Simulation summary

Task: estimate the HSE result for Na$_{2}$O$_{4}$W (Fddd).
Answer: calculated band gap 5.92 eV

Q: What does HSE give for ClIN$_{2}$Zn$_{4}$ (Pmn2$_{1}$)?
A: The calculated band gap is 3.39 eV.

Task: estimate the HSE result for AsMgNa (P4/nmm).
Answer: calculated band gap 1.83 eV

Q: What does HSE give for InIr$_{2}$PS$_{3}$ (Ima2)?
A: The calculated band gap is 1.39 eV.

Q: What does HSE give for BrNbSe (C2/m)?
A: The calculated band gap is 0.93 eV.

Task: estimate the r²SCAN result for Br$_{6}$PdRb$_{2}$V (P4/mmm).
Answer: calculated band gap 0.00 eV

Task: estimate the r2SCAN+rVV10 result for K$_{2}$Se$_{5}$Sn$_{2}$ (C2/c).
Answer: calculated band gap 1.28 eV

Task: estimate the r²SCAN result for B$_{2}$Li$_{2}$Zn (R$\bar{3}$m).
Answer: calculated band gap 0.00 eV

Task: estimate the r2SCAN+rVV10 result for Br$_{3}$GeK (P2$_{1}$3).
Answer: calculated band gap 3.39 eV

Task: estimate the HSEsol result for ThTe2Se (P21/m).
Answer: calculated band gap 1.31 eV

Task: estimate the r²SCAN result for Ra2MgWO6 (Fm-3m).
Answer: calculated band gap 3.36 eV

Q: What does HSE give for Hf$_{3}$Pt$_{3}$Sb$_{4}$ (I$\bar{4}$3d)?
A: The calculated band gap is 1.16 eV.

Q: What does HSE give for GaH$_{2}$K (Cmcm)?
A: The calculated band gap is 1.80 eV.

Task: estimate the GW (G₀W₀@r2SCAN) result for Cl$_{6}$K$_{2}$Pb (Fm$\bar{3}$m) (start: r²SCAN).
Answer: calculated band gap 3.36 eV

Task: estimate the HSE result for HgPrTe$_{3}$Tl (Pnma) (remark: 4f levels left out).
Answer: calculated band gap 1.65 eV

Task: estimate the r2SCAN+D3 result for BrNZr (R$\bar{3}$m).
Answer: calculated band gap 1.74 eV

Task: estimate the DD-RSH-CAM with spin-orbit coupling result for I$_{3}$KSr (Cmcm).
Answer: calculated band gap 5.80 eV

Q: What does r2SCAN+rVV10 give for Cl$_{6}$CuLiRb$_{2}$ (P$\bar{3}$m1)?
A: The calculated band gap is 0.72 eV.

Task: estimate the r2SCAN+U result for Li2CaCr2F8 (P422).
Answer: calculated band gap 2.98 eV

Q: What does HSE give for Li$_{3}$NbO$_{4}$ (P6$_{3}$mc)?
A: The calculated band gap is 6.96 eV.

Q: What does GGA-PBE give for Ca$_{2}$HgPd (Fm$\bar{3}$m)?
A: The calculated band gap is 0.00 eV.

Task: estimate the HSE result for Br$_{9}$Nb$_{2}$S$_{4}$Tl$_{5}$ (Immm).
Answer: calculated band gap 2.60 eV

Q: What does HSE06 with spin-orbit coupling give for HfI$_{6}$Zr (P31m)?
A: The calculated band gap is 0.66 eV.

Q: What does HSE give for Cu$_{2}$S$_{3}$Si (Imm2)?
A: The calculated band gap is 1.15 eV.
When Cu2S3Si (Cc) is measured, the band gap is 2.56 eV (powder).

Task: estimate the HSEsol result for BiTh3Se4Cl (Pm).
Answer: calculated band gap 0.57 eV

Q: What does HSE give for Cl$_{2}$Sn (Cm)?
A: The calculated band gap is 3.91 eV.
In experiments on Cl2Sn (Pnma), the band gap is 3.9 eV.

Q: What does GGA-PBE give for CoHfO$_{5}$Ti (Cmc2$_{1}$)?
A: The calculated band gap is 0.81 eV.

Q: What does HSE give for LuTaO4 (I41/amd)?
A: The calculated band gap is 5.91 eV.

Task: estimate the GGA-PBE result for Pa3UN6 (P2/m).
Answer: calculated band gap 0.00 eV

Q: What does HSE give for Ba$_{2}$GeO$_{6}$Th (Fm$\bar{3}$m)?
A: The calculated band gap is 5.97 eV.

Q: What does GGA-PBE give for NpRuZn (Imma)?
A: The calculated band gap is 0.00 eV.

Q: What does HSE give for N$_{5}$SiVZn$_{3}$ (P1)?
A: The calculated band gap is 2.79 eV.